DFT results

MACE-MPA-0 (machine-learned potential) run on In1 N2 Sc1 (P3m1) (remark: without LO-TO splitting) finished: highest Γ-point phonon frequency = 509 cm^-1
PET-OMat-S (machine-learned potential) run on Hf1 O8 Si2 Zr1 (Pmmm), in the unit cell of HfZrGe2O8 (remark: without LO-TO splitting) finished: highest Γ-point phonon frequency = 844 cm^-1; vs expt.: unstrained Hf1 O8 Si2 Zr1 (alloy, I41/amd): highest zone-centre phonon 1014 cm⁻¹ (Raman spectroscopy)
MACE-MPA-0 (machine-learned potential) run on B1 indium nitride, in the unit cell of ZrN (remark: without LO-TO splitting) finished: highest Γ-point phonon frequency = 282 cm^-1; vs expt.: InN (F-43m): highest zone-centre phonon 457 cm⁻¹ (film, Raman scattering)
DFT-PBE run on Cd2SSe (P3m1) (remark: without LO-TO splitting) finished: highest Γ-point phonon frequency = 248 cm^-1